DFT results

The (11$\bar{2}$0) facet of ferroelectric LiO$_{3}$Ta [R3c] (5.1-Å-thick slab) was studied in DFT-LDA, where its electron affinity χ equals 2.73 eV. Within rev-vdW-DF2, Nb₂MoReS₈ [Pmm2, orthorhombic] is found to have an E$_{form}$ of -0.98 eV per atom. Within rSCAN, the (110) facet of tetragonal CaClPSr [P4/mmm] (15.2-Å-thick slab) is found to have an ionization potential (IP) of 3.49 eV. A free-standing 2D crystal of CdI2-type I$_{2}$Mg [P$\bar{3}$m1] (number of layers: 3) was studied in PBE+D3(BJ), where its calculated VBM–CBM gap equals 3.60 eV. cubic Cs$_{2}$NbO$_{6}$Sb [Fm$\bar{3}$m] was studied in MACE-MPA-0 (machine-learned potential), where its compression modulus equals 134 GPa. Within rev-vdW-DF2, Sb substituting for Te (next to 3 W) in WTiTe4 [P-6m2] (1 in 16) is found to have a substitution energy of 1.10 eV. Within DFT (PBE), 4H-Ge is found to have a volume per atom of 23.8 Å³ per atom. In the lab, Ge (Fd-3m) shows a volume of 22.63 Å³/atom (diffraction). Within DFT (PBE), a neutral Al vacancy in InAlPAs [P3m1] (36-atom cell, from the pure elements) (remark: doubtful) is found to have a defect formation energy of 3.63 eV. The (111) facet of L12 Ag$_{3}$Au [Pm$\bar{3}$m] (7.0-Å-thick slab) was studied in DFT (PBEsol), where its surface energy γ equals 1.06 J/m^2. Within rev-vdW-DF2, monoclinic Pb$_{4}$SSe$_{2}$Te [Cm] is found to have an effective mass of electrons of 0.15 m_0. monoclinic GaIn$_{5}$P$_{6}$ [Pm] was studied in DFT-LDA, where its unit-cell parameter a equals 7.058 Å, its b equals 4.071 Å, its c equals 9.982 Å, its ρ$_{calc}$ equals 4.803 g/cc, its mean NN distance equals 2.461 Å and its interaxial angle β in the conventional cell equals 90.06 degrees. An indium-on-germanium substitution (InGe) in cubic AgF$_{6}$GeK [F$\bar{4}$3m] (sublattice concentration 1/4) was studied in DFT (PBE), where its unit-cell parameter a equals 8.596 Å, its average distance from the dopant site to its 6 nearest neighbors equals 2.096 Å and its relative change in volume per atom equals 0.487 %. A cadmium-on-indium substitution (CdIn) in tetragonal InPS$_{4}$ [I$\bar{4}$] (sublattice concentration 1/5) was studied in PW91 (remark: doubtful), where its cell spin magnetic moment equals 0.000 μB and its highest spin moment of any atom equals 0.000 μB. The (100) facet of monoclinic GaInO$_{3}$ [C2/m] (19.1-Å-thick slab) was studied in PET-MAD-S 1.6 (machine-learned potential), where its surface energy γ equals 0.57 J/m^2. Within LDA+U, a niobium-on-molybdenum substitution (NbMo) in tetragonal ordered W$_{0.5}$Mo$_{0.5}$O$_{3}$ [P4mm] (sublattice concentration 1/4) is found to have a calculated largest eigenvalue gap in the neighborhood of the Fermi level of 0.368 eV and a calculated electronic gap between occupied and empty levels of 0.000 eV. trigonal GeMgN$_{2}$ [P3m1] was studied in vdW-DF-C09 (remark: doubtful: it includes the strain energy of another functional's geometry), where its E$_{form}$ equals -0.64 eV per atom. Within DFT (PBE), a neutral vacancy on the gallium sublattice (VGa) in hexagonal AgCuGa$_{2}$O$_{4}$ [P$\bar{6}$m2] (32-atom cell, chemical potentials of the pure elements) (remark: doubtful: it includes the strain energy of another functional's geometry) is found to have a defect formation energy of 6.96 eV. The (111) surface of Cu2O [Pn-3m] (7.3 Å film) was studied in HSEsol, where its calculated VBM–CBM gap equals 1.99 eV. In experiments on bulk Cu2O (cuprite, Pn-3m), the band gap is 2.1 eV. The (11-20) surface of Ba2N [R-3m] (9.8 Å film) was studied in DFT (r2SCAN), where its mean NN distance equals 2.534 Å, its distance between the top and bottom atomic planes of the slab equals 8.323 Å and its shortest interatomic distance equals 2.455 Å. Mo2WO9 [P-3m1] was studied in DFT (PBEsol), where its E$_{form}$ equals -2.03 eV per atom. Within DFT (PBEsol), trigonal CN$_{2}$Nb$_{6}$ [P$\bar{3}$1m] is found to have a calculated VBM–CBM gap of 0.00 eV. The (100) facet of orthorhombic HfW [Cmmm] (8.3-Å-thick slab) was studied in DFT (r2SCAN), where its work function Φ equals 3.63 eV. The (010) surface of NaBiS2 [Fdd2] (8.8 Å film) was studied in DFT (PBE), where its electron affinity χ equals 3.77 eV. Within DFT (PBEsol), the (100) facet of orthorhombic CHf$_{2}$Mo$_{2}$N [Cmmm] (13.9-Å-thick slab) is found to have a mean NN distance of 2.113 Å, a distance between the top and bottom atomic planes of the slab of 12.99 Å and a shortest interatomic distance of 1.988 Å.